Within HSE06 hybrid DFT, ZnMnSr2O2S2 [P3m1] is found to have a net magnetization of 0.62 μB/atom.

Within LAK, RuFeSrBaO6 [F-43m] (1 + 1 superlattice) (remark: not the ground state) is found to have a net magnetization of 0.80 μB/atom.

CoAgCu4 intermetallic [Amm2] (1 + 1 superlattice) was studied in HSE06 hybrid DFT, where its net magnetization equals 0.32 μB/atom.

Fe2PtNi3 [P4/mmm] was studied in DFT-LDA, where its net magnetization equals 1.19 μB/atom.

Ce3CaSe2S2 [Pmm2] (2 + 2 superlattice) was studied in DFT (PBEsol), where its net magnetization equals 0.30 μB/atom.

Within MS-PBEl, KEuO2 (potassium europium oxide) [R-3m] is found to have a net magnetization of 1.50 μB/atom.

Within DFT (PBEsol), PuIr3B2 (plutonium iridium boride) [P6/mmm] is found to have a net magnetization of 0.86 μB/atom.

Within HSEsol, Mn2CoRhZn4 intermetallic [P4/mmm] (2 + 2 superlattice) is found to have a net magnetization of 1.25 μB/atom.

Within r2SCAN meta-GGA, Co2Ni [Pnma] is found to have a net magnetization of 1.42 μB/atom.

HfVSe4 [P-3m1] (1 + 1 superlattice) was studied in MGGAC, where its net magnetization equals 0.18 μB/atom.

Fe2CoNi2Ir7 [Cmmm] (1 + 1 superlattice) was studied in HSEsol, where its net magnetization equals 0.99 μB/atom.

Within DFT (PBEsol), CrMnO4 (chromium manganese oxide) [Cmcm] (remark: not the ground state) is found to have a net magnetization of 0.82 μB/atom. In the lab, Mn0.5Cr0.5O2 (alloy, orthorhombically distorted rutile, CaCl2 type, Pnnm) shows a saturation moment per atom of 0.107 μB.

Within DFT-LDA, Sr2Fe2Bi2N (strontium iron bismuth nitride) [C2/m] (remark: not the ground state) is found to have a net magnetization of 0.00 μB/atom.

Within PBEsol+SOC, CoNiSi2 (cobalt nickel silicide) [P2_1/m] (2 + 2 superlattice) is found to have a net magnetization of 0.07 μB/atom.

Mn2Rh2Co2AlGa [P-4m2] (1 + 1 superlattice) was studied in DFT (PBEsol), where its net magnetization equals 1.01 μB/atom.

MnFeW2P4 (manganese iron tungsten phosphide) [P-3m1] (1 + 1 superlattice) was studied in TASK, where its net magnetization equals 0.50 μB/atom.

CrMoB3 (chromium molybdenum boride) [C2/m] (2 + 2 superlattice) was studied in r2SCAN meta-GGA, where its net magnetization equals 0.28 μB/atom.

Ir3PtNi2 intermetallic [P3m1] was studied in HSE06 hybrid DFT (remark: doubtful: the cells may be in different spin or electronic states, so their differences needn't come from the stated change), where its net magnetization equals 0.48 μB/atom.

Rh4Co2Al3Pt3 intermetallic [Cmmm] (1 + 1 superlattice) was studied in DFT (PBEsol), where its net magnetization equals 0.35 μB/atom.

Within DFT (PBEsol), CrRu2ZnGa intermetallic [P4/mmm] (1 + 1 superlattice) is found to have a net magnetization of 0.22 μB/atom.

Within HSEsol, Fe2Mn2Sc4Si3Ge [Pm] (2 + 2 superlattice) is found to have a net magnetization of 1.09 μB/atom.

FeCoZnSi [Pmma] (2 + 2 superlattice) was studied in MS1, where its net magnetization equals 0.02 μB/atom.

Within DFT (PBEsol), L10 NiCo (1 + 1 superlattice) is found to have a net magnetization of 1.14 μB/atom. Experiment gives Co0.5Ni0.5 (alloy, fcc, Fm-3m) a saturation moment per atom of 1.173 μB (298 K).

Within HSE06 hybrid DFT, MnVRh2 intermetallic [P4/mmm] (3 + 3 superlattice) (remark: not the ground state) is found to have a net magnetization of 1.42 μB/atom.

Within PBEsol+U+SOC, NaCuMnTe2 [P3m1] is found to have a net magnetization of 1.00 μB/atom.

Within mBEEF, Li2Eu2Te2HF [P-4m2] (1 + 1 superlattice) is found to have a net magnetization of 1.75 μB/atom.

Within DFT (PBEsol), Mn2CoAl intermetallic [F-43m] (remark: doubtful) is found to have a net magnetization of 0.50 μB/atom. Experiment gives it a net moment of 0.482 μB/atom (on a polycrystal).

Within DFT (PBEsol), Co2GaGe (cobalt gallium germanide) [Fm-3m] is found to have a net magnetization of 0.29 μB/atom.

Within r2SCAN meta-GGA, Y2MnRh2 intermetallic [Immm] is found to have a net magnetization of 0.87 μB/atom.

Al4NiPtAgCo [Pmmm] (1 + 1 superlattice) was studied in MGGAC, where its net magnetization equals 0.17 μB/atom.

Within DFT-LDA, Fe2CoNi4W intermetallic [P4/mmm] (1 + 1 superlattice) is found to have a net magnetization of 0.75 μB/atom.

CoIrAl2 intermetallic [P4/mmm] (3 + 3 superlattice) was studied in HSE06 hybrid DFT, where its net magnetization equals 0.13 μB/atom.